DFT results

formula  symmetry  case  method  atomic volume [Å³/atom]  experimental value
B2 NiTi  Pm-3m  -  GGA-PBEsol  13.1  NiTi (P21/m): volume 13.69 Å³/atom (diffraction)
Sn₃Ge₂  R3̄m  -  optB88-vdW  26.1  -
Ga7AlP6Sb2  Pm  -3% biaxial strain in the (001) plane  GGA-PBEsol  21.2  -
PtTiSi₂  Pmn2₁  -  GGA-PBEsol  15.1  -
As₄S₄TeSe  Imm2  +3% [100] uniaxial strain  r²SCAN+D3(BJ)  29.2  -
Ge₂BiSb₃Te₈  Cm  under 1 GPa pressure  r2SCAN meta-GGA  30.2  -
W4S3Se5  P3m1  -2% biaxial strain in the (0001) plane  PBE+D3(BJ)  18.3  -
HfGe₂TiO₈  C2/m  -  GGA-PBEsol  10.4  -
rutile vanadium dioxide  P4₂/mnm  -  GGA-PBEsol  9.6  volume 9.77 Å³/atom (diffraction)
HfTaPtZn  P4mm  -  GGA-PBE  17.4  -
Ag₆Ti₂MnF₁₈  P3̄m1  -  PBE+U  15.9  -
IrO2  P42/mnm  +1% biaxial strain in the (110) plane  PET-MAD-S 1.6 (machine-learned potential)  10.8  unstrained IrO2 (P42/mnm): volume 10.68 Å³/atom (diffraction)
TiCu  P6̄m2  -  BLYP  15.0  TiCu (P4/mmm): volume 14.08 Å³/atom (diffraction)
AgVGe2O6  C2/c  -  PBE+U  12.6  -
CoPtPd₂Si₄  Pm  -2% [010] uniaxial strain  GGA-PBEsol  13.8  -
HfZrTi₂Si₈  Cm  -  GGA-PBE  15.5  -
Au2In6Pb  P-3m1  -  SevenNet-0 (machine-learned potential)  27.6  -
anatase titania  -  (001) biaxial strain, ε = -0.75%  CHGNet 0.3.0 (machine-learned potential)  11.7  unstrained TiO2 (I41/amd): volume 11.36 Å³/atom (diffraction)
WRu  P4/mmm  -  PET-OMat-S (machine-learned potential)  15.0  -
SnSiSe₄  F4̄3m  -  revPBE  68.9  -
SnGeSi₂O₈  P1  -  PET-MAD-S 1.6 (machine-learned potential)  15.2  -
SnWO5  Pmn21  at 9 GPa  GGA-PBE  13.9  -
Al₄P₃As  Amm2  -  GGA-PBE  21.5  -
Mo₃ReS₈  Imm2  (001) biaxial strain, ε = -1%  PBE+D3(BJ)  16.9  -
Rb2MnF6  Fm-3m  -  PET-OMat-S (machine-learned potential)  18.4  volume 16.64 Å³/atom (diffraction)
MgZnSe₂  P3m1  +2.25% [112̄0] uniaxial strain  r2SCAN meta-GGA  24.7  -
germanium carbide  Cm  -  WC  12.4  -
WCo₂  P3̄m1  -  PET-OMat-S (machine-learned potential)  12.9  -
InGa3AlN5  P1  P1 order with 60% unlike pairs  PET-OMAD-S (machine-learned potential)  12.0  -
Zr₃Ge₃N₈  R3  -  GGA-PBEsol  12.5  -
Mg₂STe  R3̄m  -  GGA-PBE  22.1  -
BaPSe3  P21/c  -0.8% uniaxial strain along [001]  PET-OMat-S (machine-learned potential)  30.3  unstrained BaPSe3 (P21/c): volume 28.68 Å³/atom (diffraction)